At the revPBE+D3(BJ) level, zinc-blende ZnO shows a volume of 12 Å³ per atom. Experimentally, ZnO (P63mc) has a volume of 11.80 Å³/atom (diffraction).

According to PBE+D3, rhombohedral Sr2NCl in R-3m has a volume of 23 Å³ per atom. Measurements on it find a volume of 22.81 Å³/atom (diffraction).

According to DFT-PBEsol, fcc Ti has a volume of 17 Å³ per atom. In experiments on Ti (P63/mmc), the volume is 17.66 Å³/atom (diffraction).

According to DFT-PBEsol, Hf2ZrC2N in I4mm has a volume of 12 Å³ per atom.

At the BKS (force field) level, β-cristobalite SiO2 in I-42d (remark: doubtful) shows a volume of 17 Å³ per atom. In the lab, SiO2 (P3221) shows a volume of 12.56 Å³/atom (diffraction).

At the PET-OMAD-S (machine-learned potential) level, hcp Ru shows a volume of 13 Å³ per atom. When it is measured, the volume is 13.57 Å³/atom (diffraction).

According to DFT (LDA), C54 TiSi2 in Fddd has a volume of 14 Å³ per atom. In the lab, it shows a volume of 14.14 Å³/atom (diffraction).

At the DFT-r2SCAN level, L12 YPt3 in Pm-3m shows a volume of 17 Å³ per atom. When it is measured, the volume is 16.84 Å³/atom (diffraction).